Simulation summary

Calculations on Mn10PbSi (space group C2/m) with BEEF-vdW (remark: doubtful: it includes the strain energy of another functional's geometry) yield a formation energy per atom of 0.31 eV per atom.

With LDA, we obtain for Al₃In₃P₂Sb₄ (space group P3m1) a formation energy per atom of -0.17 eV per atom.

Calculations on SnCuLa (space group P6₃mc) with PET-MAD-S 1.6 (machine-learned potential) (remark: doubtful: it relaxed to a cell whose proportions differ from the given one's by over 8%) yield a formation energy per atom of -0.67 eV per atom.

Calculations on cubic BaF₂ (CaF2-type starting structure) with PBEsol yield a formation energy per atom of -3.91 eV per atom. As measured, it has a formation enthalpy of -1207.1 kJ/mol (298 K).

With PBEsol+D3(BJ), we obtain for PbSr₂O₄ (space group I4/mmm) (remark: doubtful: it includes the strain energy of another functional's geometry) a formation energy per atom of -2.13 eV per atom. When PbSr2O4 (Pbam) is measured, the formation enthalpy is -1565 kJ/mol (powder, 298.15 K, isoperibol solution calorimetry in 6M HCl).

Calculations on SnHg4Se5 (space group I-4) with MACE-MPA-0 (machine-learned potential) yield a formation energy per atom of -0.20 eV per atom.

With r2SCAN+SOC, we obtain for Pb₄S₃Te (space group R3m) (remark: doubtful: it relaxed to a cell whose proportions differ from the given one's by over 8%) a formation energy per atom of -0.39 eV per atom.

With MS-PBEl, we obtain for ZrCdCu₂S₂Se₂ (space group Fmm2) (remark: doubtful: it includes the strain energy of another functional's geometry) a formation energy per atom of -0.63 eV per atom.

With r²SCAN, we obtain for Au₄SiP (space group R3̄m) a formation energy per atom of 0.15 eV per atom.

Calculations on LaLu3S8 (space group P1) with HSE06 (remark: doubtful: it includes the strain energy of another functional's geometry) yield a formation energy per atom of -1.87 eV per atom.

With PBEsol, we obtain for Zn₂HgMg₃Te₆ (space group P3m1) a formation energy per atom of -0.55 eV per atom.

Calculations on Ir₄Zr₃HfCa₂ (space group C222) with r2SCAN+SOC yield a formation energy per atom of -0.79 eV per atom.

Calculations on Cu₂LiSbS₄ (space group I4̄2m) with PBEsol yield a formation energy per atom of -0.46 eV per atom.

With PBEsol, we obtain for Rb₄HI₃ (space group Cmmm) a formation energy per atom of -1.24 eV per atom.

With MACE-MPA-0 (machine-learned potential), we obtain for In₂AlIr₃Ru₃Zr₃ (space group Imm2) a formation energy per atom of -0.62 eV per atom.

With MS-PBEl, we obtain for Ta₂VN₃ (space group R32) a formation energy per atom of -1.05 eV per atom.

With r²SCAN, we obtain for ScSbSe (space group P4/nmm) a formation energy per atom of -1.25 eV per atom.

With AM05, we obtain for MnIr2Al3 (space group P4/mmm) a formation energy per atom of -0.71 eV per atom.

Calculations on Ti3Ta2NbV3Ru3 (space group Cmm2) with PBEsol yield a formation energy per atom of -0.32 eV per atom.

Calculations on CsRb2Au3Sb2 (space group R-3m) with LDA yield a formation energy per atom of -0.42 eV per atom.

Calculations on β-PtI₂ (space group P2₁/c) with r²SCAN yield a formation energy per atom of -0.37 eV per atom. Experimentally, PtI2 (phase not stated) has a formation enthalpy of -16.7 kJ/mol (298 K).

With HSE06, we obtain for Zn₃MgCa₂ (space group R3̄m) a formation energy per atom of -0.19 eV per atom.

With PBEsol, we obtain for Cd3ZnSTe3 (space group R3m) a formation energy per atom of -0.42 eV per atom.

Calculations on PbSn₃SSe₂Te (space group Pmm2) with HSE06 yield a formation energy per atom of -0.38 eV per atom.